Crystal	Space group	Case	Theory	Result	measured
hexagonal LiZnSb	P63mc	-	DFT (PBE)	harmonic average of the effective mass of holes over crystal directions 0.159 mₑ	-
monoclinic GaNbS2Se2	P2/m, monoclinic	-	PBE+D3(BJ)	V/N 21 Å3/atom	-
monoclinic Ca4SbNbS8	C2/m, monoclinic	-	PET-OMat-S (machine-learned potential)	modulus of rigidity (Hill average) 19.09 GPa; E_VRH 49.36 GPa	-
hexagonal ReSTe	P-6m2, hexagonal	at a pressure of 4 GPa	DFT (LDA)	magnetization M 0.0 Bohr magnetons per atom	-
cubic VRuSi	F-43m, cubic	with the lattice vectors of VNiSi	DFT (r2SCAN)	density of states N(E) averaged over approximately EF ± 0.2 eV 1.226 states/eV per atom; avg. Fermi velocity vF 2.786 10⁵ m/s	-
monoclinic Cd2ZnTe3	Cm, monoclinic	+0.5% axial strain in the [001] direction	Stillinger-Weber (force field)	strain energy per atom 0.134 meV/atom; uniaxial stress (tension positive) 0.270 GPa	-
β-Si3N4	P63/m	started as P63/m	PBE+D3(BJ)	ΔEf -1.2 eV per atom	formation enthalpy = -828 kJ/mol, or -1.226 eV/atom (powder, 298.15 K, fluorine combustion calorimetry)
BiSbSe3	-	sheet	HSEsol	calculated direct gap Eg,dir 1.259 eV	-
AsTaF8	Cmmm	at 1 GPa	PBE+D3(BJ)	V/N 14 Å3/atom	-
LiZrNbAg	Pmm2	+1% biaxial strain in the (100) plane	DFT (r2SCAN)	V/N 18 Å3/atom	-
cubic ZnFe2S4	Fd-3m, cubic	-	DFT (PBE)	largest on-site spin moment 1.043 Bohr magnetons	-
tetragonal In4AsSb3	P-4m2, tetragonal	-	hybrid DFT (HSE06)	calculated bandgap energy 0.0 eV	-